First-principles data

Compound & Symmetry & System & Method & Average volume per atom [Å³/atom] & experiment \\
\hline
Ge$_{5}$Si$_{4}$C & Imm2 & - & PBEsol & 19 & - \\
Au$_{5}$Sn & R32 & -4.5% biaxial strain in the (11-20) plane & PBEsol & 18 & unstrained Au5Sn (R32): volume 17.88 Å³/atom (diffraction) \\
Cs$_{3}$NaS$_{2}$ & P$\bar{4}$m2 & - & r²SCAN & 41 & - \\
bcc Sr & - & - & r²SCAN+rVV10 & 54 & Sr (Fm-3m): volume 56.32 Å³/atom (diffraction) \\
Cu2BiScSe4 & Amm2 & - & PBEsol & 24 & - \\
MgCdGe$_{2}$O$_{4}$ & Pmm2 & - & rev-vdW-DF2 & 15 & - \\
UAsTe & P4/nmm & - & PBEsol & 24 & volume 25.36 Å³/atom (diffraction) \\
Ti$_{3}$Ni$_{2}$AgAl$_{15}$ & Cm & - & HSE06 & 16 & - \\
Au$_{2}$AgIn$_{2}$Sn & R3m & - & PBEsol & 22 & - \\
Sn$_{2}$ZnN & P6$_{3}$/mmc & - & PBEsol & 18 & - \\
Cu$_{3}$AsSe$_{4}$ & Pm & - & r²SCAN & 22 & - \\
Zr$_{2}$SeS & P$\bar{3}$m1 & - & r²SCAN+rVV10 & 19 & - \\